Compound & Symmetry & Case & Functional & Remark & Result & measured \\
\hline
hexagonal molybdenum phosphide & - & -3% biaxial strain in the (10-10) plane & revPBE & - & D(E) averaged from about 0.2 eV below to about 0.2 eV above E$_F$ 0.424 states/eV per atom; average Fermi velocity 5.812 10⁵ m/s; E$_{strained}$ − E$_{unstrained}$ 38.55 meV atom⁻¹; mean in-plane stress σ$_∥$ (positive = tensile) -14.24 GPa & - \\
Li$_2$O$_7$PbTa$_2$ & I4/mmm & - & SevenNet-0 (machine-learned potential) & - & lowest zone-center optical phonon frequency (negative if imaginary) -51.24 cm^-1 & - \\
Fe$_4$Ni$_5$Pt & P2/m & -4.5% biaxial strain in the (100) plane & PBE & - & magnetic moment 1.39 μB per atom & - \\
CGe$_3$Si$_3$Sn & Cm & +0.75% biaxial strain in the (010) plane & LDA & - & calculated bandgap 0.00 eV & - \\
zinc-blende indium nitride & - & - & rev-vdW-DF2 & - & Hill-averaged shear modulus G$_H$ 50.49 GPa; aggregate Young's modulus Y (VRH) 133.7 GPa; total energy per atom referenced to the wurtzite (B4) structure 8.60 meV atom⁻¹; isotropic Poisson ratio (VRH) 0.324; estimated Vickers hardness (empirical correlation) 7.624 GPa; polycrystalline longitudinal sound velocity 5.357 km/s & InN (P63mc): Vickers hardness 11.2 GPa \\
CGe$_2$Pb & P3m1 & at 0.5 GPa & LDA & - & D(E) averaged from about 0.2 eV below to about 0.2 eV above E$_F$ 0.464 states/eV per atom & - \\
SiC (silicon carbide) & P$\bar{6}$m2 & - & PBE & - & atomic volume 10.8 A^3/atom & SiC (R3m): volume 10.34 Å³/atom (diffraction) \\
AgInSSe & R3m & - & PET-OMat-S (machine-learned potential) & - & second-order elastic constant C$_{11}$ 103.9 GPa; second-order elastic constant C$_{12}$ 47.60 GPa; second-order elastic constant C$_{13}$ 44.49 GPa; second-order elastic constant C$_{33}$ 88.33 GPa; second-order elastic constant C$_{44}$ -1.58 GPa & - \\
SeTe$_2$Zn$_3$ & Imm2 & - & PBEsol & - & hole effective mass (harmonic mean over directions) 0.192 m_0; Hill-averaged shear modulus G$_H$ 25.20 GPa; aggregate Young's modulus Y (VRH) 65.55 GPa; isotropic Poisson ratio (VRH) 0.301; polycrystalline longitudinal sound velocity 3.958 km/s & - \\
ordered Mg$_{0.25}$Cd$_{0.75}$S & R3m & +2.4% uniaxial strain along [0001], other dimensions held & PBE & - & electron band mass 0.16 m_0 & - \\
Mg3CdZn2O6 & Cm & +1.5% uniaxial strain along [010] & PBEsol & - & lattice parameter a 17.21 Å; cell length b 3.357 Å; lattice constant c 5.220 Å; ρ 4.537 g/cm3; ⟨d$_{NN}$⟩ 1.986 Å; shortest bond length from Zn to its first coordination sphere 1.965 Å & - \\
ordered Ta$_{0.5}$Nb$_{0.5}$P & Pmm2 & -0.8% uniaxial strain along [010] & PBEsol & - & D(E) averaged from about 0.2 eV below to about 0.2 eV above E$_F$ 0.209 states/eV per atom & - \\
face-centered cubic gold & - & - & revPBE & - & D(E) averaged from about 0.2 eV below to about 0.2 eV above E$_F$ 0.287 states/eV per atom; average Fermi velocity 13.67 10⁵ m/s & - \\
SrB$_6$ (strontium hexaboride) & Pm$\bar{3}$m & -1.6% uniaxial strain along [110] & PET-OMAD-S (machine-learned potential) & without LO-TO splitting & highest-frequency Γ mode without LO–TO splitting 1200 cm^-1 & - \\
ordered W$_{0.25}$Mo$_{0.75}$O$_3$ & Pm & -1.2% biaxial strain in the (001) plane & rVV10 & - & distance from tungsten to the furthest atom in its first coordination sphere 2.065 Å; ε$_⊥$ (normal to the (001) plane) 1.947 % & - \\
Al$_2$C$_4$Nb$_3$Ti$_3$ & P3m1 & - & r2SCAN & - & D(E) averaged from about 0.4 eV below to about 0.4 eV above E$_F$ 0.312 states/eV per atom & - \\
ordered W$_{0.8}$Mo$_{0.2}$ & R$\bar{3}$m & +1% biaxial strain in the (0001) plane & PBEsol & - & lowest zone-center optical phonon frequency (negative if imaginary) 160.9 cm^-1 & - \\
BaO$_3$Ta & P4/mmm & at 4 GPa & PBE & - & D(E) averaged from about 0.2 eV below to about 0.2 eV above E$_F$ 0.237 states/eV per atom & - \\
Y2GeSiO7 & Pm & -1% biaxial strain in the (001) plane & HSE06@PBE & - & calculated bandgap 5.98 eV & - \\
BiO$_3$Ti & R3m & - & PBEsol & - & ρ 8.198 g/cm3; ⟨d$_{NN}$⟩ 2.040 Å; lattice parameter a 5.570 Å; lattice constant c 6.895 Å; mean distance between the titanium site and the 6 closest atoms 1.981 Å & - \\
Cu2GeSe3 & Cm & - & SevenNet-l3i5 (machine-learned potential) & - & v$_t$ (polycrystal) 1.678 km/s; elastic-constant Debye temperature T$_D$ 199.9 K & Cu2GeSe3 (Imm2): transverse speed of sound 2.41 km/s (298 K, ultrasonic), Debye temperature 168 K \\
F$_4$FeMg & Cmmm & -2.25% uniaxial strain along [001] & PBE & - & calculated bandgap 0.00 eV & - \\
Cs$_2$AgBiBr$_6$ (cesium silver bismuth bromide) & Fm$\bar{3}$m & -0.75% uniaxial strain along [111] & GLLB-SC & doubtful & electron band mass 0.30 m_0 & - \\
Co$_3$P$_2$Sc & P6/mmm & - & PBE & - & D(E) averaged from about 0.2 eV below to about 0.2 eV above E$_F$ 0.640 states/eV per atom; spin polarization P close to the Fermi level 14.02 %; highest spin magnetic moment among all atomic sites 0.053 μ_B & - \\
CCo$_4$Nd & P6/mmm & - & PBE & - & ΔE$_f$ -0.08 eV per atom & - \\
Pt2Mo-type Ni$_2$V & Immm & -1.5% biaxial strain in the (100) plane, other dimensions held & PBEsol & doubtful: the average over energy may be far from the value at the Fermi level itself, and can even change the other way & D(E) averaged from about 0.2 eV below to about 0.2 eV above E$_F$ 0.841 states/eV per atom & - \\
AlNb3 & R-3m & - & optB88-vdW & - & D(E) averaged from about 0.2 eV below to about 0.2 eV above E$_F$ 0.800 states/eV per atom; average Fermi velocity 4.621 10⁵ m/s & - \\
ordered Sc$_{0.5}$In$_{0.5}$N & C2 & - & SevenNet-0 (machine-learned potential) & - & ΔE$_f$ -0.85 eV per atom & - \\
CdTe$_4$TiTl$_2$ & I$\bar{4}$2m & - & PET-MAD-S 1.6 (machine-learned potential) & - & ΔE$_f$ -0.58 eV per atom & - \\
C$_3$Ge$_7$ & Imm2 & - & PBEsol & - & ρ 5.711 g/cm3; ⟨d$_{NN}$⟩ 2.006 Å; lattice parameter a 3.515 Å; cell length b 17.87 Å; lattice constant c 5.041 Å; mean distance between the carbon site and the 4 closest atoms 2.037 Å & - \\
H$_2$O$_5$SZn & P$\bar{1}$ & -3.6% biaxial strain in the (100) plane & r2SCAN & - & atomic volume 9.3 A^3/atom & unstrained H2O5SZn (C2/c): volume 9.83 Å³/atom (diffraction) \\
ordered Na$_{0.8}$Li$_{0.2}$F & I4/mmm & +2% biaxial strain in the (001) plane & PBE & - & ε$_⊥$ (normal to the (001) plane) -1.002 % & - \\